Calculated properties

AlAsSSe3 [P1], -0.8% uniaxial strain along [010] / r²SCAN+D3(BJ) / calculated smallest direct gap 1.486 eV
Ga7AlTeSe7 [P3m1], at 1 GPa / GW (G0W0 from r²SCAN) / calculated smallest direct gap 1.936 eV
InAl5P3Sb3 [P3m1], +1.6% biaxial strain in the (0001) plane / mBEEF / calculated smallest direct gap 0.154 eV
Sr2Ca2AsBiO [I4mm] / BLYP / calculated smallest direct gap 1.095 eV
Cs2AuBi [Cmcm], -3% biaxial strain in the (100) plane / hybrid DFT (HSE06) / calculated smallest direct gap 1.480 eV / hole mass (harmonic mean over directions) 1.484 m_e / energy relative to the unstrained cell 7.684 meV/atom / mean in-plane stress, positive in tension -0.930 GPa
hafnium diselenide [Pnma] / WC (remark: doubtful: the gap is so narrow that the bands may be crossed or inverted) / calculated smallest direct gap 0.141 eV [lab value: HfSe2 (1T, P-3m1): smallest direct gap 2.02 eV (reflectivity)]
C4H9N7 [P21/m], at 2 GPa / HSEsol / calculated smallest direct gap 6.357 eV / hole mass (harmonic mean over directions) 4.241 m_e
Hf2FePtSb2 [I-42d], +2.4% biaxial strain in the (001) plane, other dimensions held / hybrid DFT (HSE06) / calculated smallest direct gap 1.553 eV / hole mass (harmonic mean over directions) 0.344 m_e / mean in-plane stress, positive in tension 7.910 GPa
CaZn2O3 [Immm], on the lattice of SrZn2O3 / hybrid DFT (HSE06) / calculated smallest direct gap 3.401 eV / hole mass (harmonic mean over directions) 1.096 m_e / shear modulus (Hill average) 38.14 GPa / Young's modulus (Hill average) 101.8 GPa / Poisson's ratio (Hill average) 0.335 / longitudinal speed of sound in a polycrystal 5.598 km/s
Sr2ScTaO6 [P4/mmm] / DFT (LDA) / calculated smallest direct gap 1.381 eV
C4H8N2Se4 [C2/m] / HSE06+D3(BJ) / calculated smallest direct gap 1.176 eV
K3SbO4 [P-43n] / hybrid DFT (HSE06) / calculated smallest direct gap 4.471 eV
PbCdSSe [R-3m] / DFT (r2SCAN) / calculated smallest direct gap 1.139 eV
Sn2ZnO2Cl2 [C2/m] / DFT (r2SCAN) / calculated smallest direct gap 2.926 eV
barium stannate [R-3], at 5 GPa / DD-RSH-CAM / calculated smallest direct gap 6.392 eV [lab value: BaSnO3 (cubic perovskite, Pm-3m) at ambient pressure: smallest direct gap 3.5 eV (approximate)]
hexagonal delafossite ScCuO2 / hybrid DFT (HSE06) / calculated smallest direct gap 3.800 eV [lab value: ScCuO2 (3-layer polytype, R-3m): optical gap 3.88 eV (powder, UV-vis absorption spectra)]
TiSnPtS6 [P-31c], on the lattice of HfSnPtS6 / rev-vdW-DF2 / calculated smallest direct gap 0.624 eV
Cd6S2SeTe3 [P3m1] / vdW-DF-cx (remark: doubtful: the gap is so narrow that the bands may be crossed or inverted) / calculated smallest direct gap 0.060 eV
AgCdAlTe3 [Cm], +1.6% biaxial strain in the (001) plane / evGW@r²SCAN / calculated smallest direct gap 1.585 eV
Cs3KPd2H4 [Amm2] / LDA+SOC / calculated smallest direct gap 0.897 eV
RbInS2 [R-3m] / DFT-PBEsol / calculated smallest direct gap 2.025 eV
AlInSi2O6 [P312] / HSE06+D3 / calculated smallest direct gap 2.050 eV
MgAl2SnO6 [P-3m1] / r²SCANh / calculated smallest direct gap 1.553 eV / median energy of the optical transitions 12.14 eV
Ca4TiN4 [P-1] / r²SCANh / calculated smallest direct gap 2.628 eV